formula	space group	case	method	result	measured
WVSi4	P4/nmm	-	PET-OMat-S (machine-learned potential)	E<sub>f</sub> -0.37 eV atom⁻¹	-
monoclinic strontium zinc arsenide SrZnAs	C2/m	-	r2SCAN	directional harmonic mean hole mass ⟨1/m<sub>h</sub>*⟩⁻¹ 0.651 m_e	-
tetragonal Zr-In-Zn compound ZrIn<sub>2</sub>Zn	I4/mmm	-	vdW-DF2	E<sub>f</sub> -0.03 eV atom⁻¹	-
orthorhombic hafnium zirconium titanium nitride Hf<sub>2</sub>ZrTiN<sub>4</sub>	Pmmm	-	r2SCAN	cell volume per atom 11.2 Å³ per atom	-
rhombohedral yttrium aluminum carbide Y<sub>2</sub>AlC	R-3m	-	rMS-RPBEl	DOS within ~0.2 eV of E<sub>F</sub> 0.634 states/eV per atom; average band velocity magnitude at E<sub>F</sub> 3.288 10⁵ m/s	-
ZrIn2Al	I4/mmm	on the lattice of ZrIn2Ga	PBEsol	electrical resistivity at 300 K 10.9 μΩ cm	-
monoclinic Hf<sub>2</sub>Se<sub>3</sub>Te	Cm	under 8 GPa	r2SCAN+D3(BJ)	unit cell dimension a 13.39 Å; lattice parameter b 3.657 Å; lattice parameter c 6.342 Å; density 8.755 g/cc; mean nearest-neighbour distance 2.646 Å; d<sub>min</sub>(Se–first shell) 2.601 Å	-
rhombohedral zinc tungsten fluoride ZnWF<sub>6</sub>	R-3	-	r2SCAN	cell volume per atom 12.9 Å³ per atom	-
tetragonal beryllium cadmium tin phosphide BeCdSn<sub>2</sub>P<sub>4</sub>	I-4	-	PET-OMAD-S (machine-learned potential)	K<sub>0</sub> 69 GPa	-
monoclinic SnCaBa<sub>2</sub>Se<sub>3</sub>S	Pm	-	PBEsol	calculated min. direct gap 1.730 eV	-
zinc-blende ZnS	-	-	AFQMC	cell volume per atom 19.6 Å³ per atom	volume 19.09 Å³/atom (diffraction)
NaAgAl2S4	I-4	+1% biaxial strain in the (001) plane	r2SCAN+D3(BJ)	E<sub>strain</sub> 0.531 meV/atom; mean biaxial stress (tension positive) 0.396 GPa	-
tetragonal strontium iridium gold carbide Sr<sub>2</sub>IrAuC	P4/mmm	-	PBEsol	K<sub>0</sub> 75 GPa	-
tetragonal MgCs<sub>2</sub>I<sub>2</sub>Cl<sub>2</sub>	I4/mmm	-	r2SCAN	low-frequency dielectric constant 13.8	-
triclinic Si<sub>4</sub>S<sub>7</sub>O	P1	lattice parameters set to Ge<sub>4</sub>S<sub>7</sub>O values	HISS	calculated min. direct gap 4.635 eV	-
monoclinic Bi<sub>2</sub>S<sub>2</sub>Te	C2/m	+0.75% strain applied along the [100] axis	r2SCAN+D3(BJ)	E<sub>strain</sub> 0.295 meV/atom; σ<sub>uniaxial</sub> (tensile > 0) 0.446 GPa	-
tetragonal Nb-Mo-Pd compound NbMoPd	P4/nmm	biaxially strained by +2% in the (001) plane, cell otherwise fixed	LAK	DOS within ~0.2 eV of E<sub>F</sub> 0.618 states/eV per atom	-
trigonal sodium lithium magnesium telluride NaLiMgTe<sub>2</sub>	P3m1	-	vdW-DF2	average electron effective mass 0.18 m_e	-
Rb2SiF2Cl4	C2/m	-	SevenNet-0 (machine-learned potential)	cell volume per atom 27.5 Å³ per atom	-
AuSb	P63/mmc	-	PBEsol	E<sub>f</sub> -0.04 eV atom⁻¹	-
tetragonal titanium ruthenium silicide TiRuSi	I4mm	-	r2SCAN	cell volume per atom 13.8 Å³ per atom	TiRuSi (Ima2): volume 14.16 Å³/atom (diffraction)
monoclinic HgAg<sub>2</sub>SiSe<sub>3</sub>Te	Cm	-	PBEsol	DOS within ~0.2 eV of E<sub>F</sub> 0.063 states/eV per atom; G<sub>H</sub> 14.52 GPa; modulus of elasticity (Hill average) 39.46 GPa; polycrystalline Poisson's ratio ν (Hill average) 0.359; longitudinal sound velocity v<sub>l</sub> (polycrystalline) 3.219 km/s; isotropic aggregate V<sub>S</sub> 1.508 km/s	-
BaSnF6	R-3	-	r2SCAN	E<sub>f</sub> -3.37 eV atom⁻¹	-
rhombohedral zirconium titanium sulfide Zr<sub>3</sub>TiS<sub>8</sub>	R-3m	-	LDA	cell volume per atom 20.8 Å³ per atom	-